DFT-HSE06 predicts that C₂₄H₃₂Cl₄N₈O₂Pt (P1̄, No. 2) has a computed energy gap of 2.9 eV. r2SCAN+rVV10 predicts that CdP₁₅ (P1̄, No. 2) has an average Bader volume per Cd atom of 20.9 Å3 and an average Bader volume per P atom of 20.0 Å3. r2SCAN+U predicts that Rb₃Na₂PuF₉ (P3̄m1, No. 164) has a volume magnetization μ0M of 0.17 T. r2SCAN+rVV10 shifted to the HSE06 gap gives PuBr₂Cl₃ (Cm, No. 8) a computed E_onset − Eg of 0.03 eV, a lowest photon energy with direct absorption coefficient α_dir ≥ 10 μm⁻¹ of 1.60 eV, an optical absorption coefficient for vertical transitions at a wavelength of 589 nm of 17 per μm and an ideal solar conversion efficiency of a 0.5 micron thick PV cell without phonon-assisted absorption of 31.9 %. DFT-r2SCAN gives Ba₂LaRu₃O₁₂ (C2/m, No. 12) a first-neighbor distance r(Ru–O) of 1.73 Å, a first-neighbor distance r(La–O) of 2.48 Å and a first-neighbor distance r(Ba–O) of 2.51 Å. DFT-HSE06 predicts that Fe4CoRh3 (P4/mmm) has a computed energy gap of 0.0 eV. r2SCAN+U gives BaLaNiO₄ (I4mm, No. 107) (remark: metallic, and in good metals electrons carry most of the heat) a K/μ of 2.04, a speed of sound (longitudinal) of 5.69 km s⁻¹, a S-wave velocity VS of 3.10 km s⁻¹, a vm of 3.46 km s⁻¹, a TD of 428 K and a lower limit of lattice thermal conductivity of 1.1 W/m-K. In the lab, BaLaNiO4 (tetragonal K2NiF4 type, I4/mmm) shows a Debye temperature of 327 K (ceramic, calorimetric, low-temperature specific heat below 16 K). r2SCAN+rVV10 gives YBi2 (I4/mcm) a ħω_p of 5.18 eV, a vF,rms of 9.42 ×10⁵ m/s, a ρλ of 18.2 ×10⁻¹⁶ Ω m², a minimum unscreened plasma frequency of 1.08 eV, a maximum plasma energy ħω_p of 6.30 eV and a ρλ product along the best axis of 12.3 ×10⁻¹⁶ Ω m². DFT-r2SCAN predicts that Ti₃Pd₂ (P4/mmm, No. 123) has a total magnetic moment per atom of 0.1 μ_B/atom. DFT-r2SCAN predicts that Mg3Ir2PdIn3 (P-62m) (remark: metallic, and in good metals electrons carry most of the heat) has a K/μ of 2.55, a speed of sound (longitudinal) of 4.23 km s⁻¹, a S-wave velocity VS of 2.15 km s⁻¹, a vm of 2.41 km s⁻¹, a TD of 273 K and a lower limit of lattice thermal conductivity of 0.69 W/m-K. r2SCAN+rVV10 shifted to the HSE06 gap gives C₁₁H₁₈BNO₅ (P2₁, No. 4) a 589 nm refractive index for polarization 38° off the c-axis of 1.58, a refractive index for 589 nm light polarised parallel to the b-axis of 1.71 and a n (λ = 589 nm, E at 52° to a) of 1.76. DFT-r2SCAN predicts that ZrTi₂Ni₂Pd₂As₄ (Pm, No. 6) has a modulus of elasticity in shear of 63.6 GPa, a modulus of elasticity of 166 GPa, a Poisson's ratio ν of 0.30, a crystallographic density Dx of 7.65 g cm⁻³, a bulk modulus (K) of 141 GPa and an A^U of 0.12. DFT-r2SCAN gives KLiPbO3 (P21/m) an energy above the convex hull of 18 meV atom⁻¹, an E_coh per atom of 3.77 eV/atom, a crystallographic density Dx of 5.55 g cm⁻³ and a ΔHf (incl. SOC) of -1.440 eV/atom. DFT-r2SCAN predicts that Ca3PdIn3Sn2 (P-62m) has a density of electronic states at εF of 0.27 per eV per atom. DFT-r2SCAN gives CaCo₄As₂ (P4₂/mnm, No. 136) a volume magnetization μ0M of 0.76 T and a spin polarisation at the Fermi level of -39 %. DFT-r2SCAN gives Y₃Rh₇Pd₂ (R3̄m, No. 166) an occupation n_4d per Y atom of 1.9, an EF-referenced center of mass of the occupied Y 4d partial DOS of -2.49 eV, an occupation n_4d per Rh atom of 8.3, an EF-referenced center of mass of the occupied Rh 4d partial DOS of -2.51 eV, an occupation n_4d per Pd atom of 9.2 and an EF-referenced center of mass of the occupied Pd 4d partial DOS of -3.12 eV.